Experimentally, unstrained AlCu (C2/m) has a volume of 14.03 Å³/atom (diffraction). Calculations on AlCu in P4/mmm, no. 123 (ε_biax = +0.75% in the (001) plane) with PBEsol yield a cell volume per atom of 13 A^3/atom.